First-principles data

formula, symmetry, system, functional, remark, result, experiment
HfS2, P63/mmc, lattice fixed to that of TiS2, DFT (LDA), -, DOS within ~0.2 eV of EF 0.154 states/eV per atom, -
MnPt5Ga4, P4/mmm, -, DFT-PBEsol, -, DOS within ~0.2 eV of EF 0.355 states/eV per atom; spin polarisation near the Fermi level -2.68 %; max. atomic spin moment ms 3.777 μ_B, -
NiFe2Se4, C2/m, -1.5% biaxial strain in the (001) plane, DFT (r2SCAN), -, "DOS within ~0.2 eV of EF 0.555 states/eV per atom; spin polarisation near the Fermi level 4.65 %; max. atomic spin moment ms 2.846 μ_B; E(ε) − E(0) 3.061 meV/atom; average in-plane normal stress (+ tensile, − compressive) -1.652 GPa", -
TiPt7, P-6m2, -, AM05, -, DOS within ~0.2 eV of EF 1.218 states/eV per atom, -
Ag3Co6Ru, P3m1, -, hybrid DFT (HSE06), -, DOS within ~0.2 eV of EF 0.317 states/eV per atom; spin polarisation near the Fermi level -26.11 %; max. atomic spin moment ms 2.346 μ_B, -
Al5Fe, P-62m, -, DFT-PBEsol, -, DOS within ~0.2 eV of EF 0.529 states/eV per atom; spin polarisation near the Fermi level 15.00 %, -
Ir2Ti, Fd-3m, -, r2SCAN+D3(BJ)-ATM, -, DOS within ~0.2 eV of EF 1.200 states/eV per atom; energy difference ΔE with respect to the Cmmm phase 444.6 meV/atom, -
Ta2CoAg, Pmm2, on the lattice of Mo2CoAg, DFT-PBEsol, -, DOS within ~0.2 eV of EF 0.934 states/eV per atom; ⟨vF⟩ 2.937 10⁵ m/s, -
beta-brass (CuZn), Pm-3m, -1.5% biaxial strain in the (111) plane, WC, -, "DOS within ~0.2 eV of EF 0.240 states/eV per atom; ⟨vF⟩ 13.07 10⁵ m/s; E(ε) − E(0) 5.580 meV/atom; average in-plane normal stress (+ tensile, − compressive) -4.646 GPa", -
AlAu, P213, -, DFT (r2SCAN), -, DOS within ~0.2 eV of EF 0.170 states/eV per atom, -
LaBaO, P4/nmm, -, AM05, -, DOS within ~0.2 eV of EF 1.322 states/eV per atom, -
SnTa3Si, Cmmm, lattice fixed to that of Zr3SnSi, DFT (LDA), doubtful, DOS within ~0.2 eV of EF 0.662 states/eV per atom, -
L10 FeNi, P4/mmm, shear strain of +4.5% between the [001] and [110] directions, hybrid DFT (HSE06), -, DOS within ~0.2 eV of EF 0.439 states/eV per atom; spin polarisation near the Fermi level -55.55 %; max. atomic spin moment ms 3.157 μ_B, "unstrained FeNi (alloy, Fm-3m): ordered moment 2.6 μB (for Fe, neutron diffuse scattering)"
In5N2As3, Imm2, -, vdW-DF-cx, -, DOS within ~0.2 eV of EF 0.050 states/eV per atom, -
NbMo4N4, I4/m, -, DFT (r2SCAN), -, DOS within ~0.2 eV of EF 0.302 states/eV per atom, -
InCu2AgAu2, P3m1, -, vdW-DF3-opt1, -, DOS within ~0.2 eV of EF 0.291 states/eV per atom, -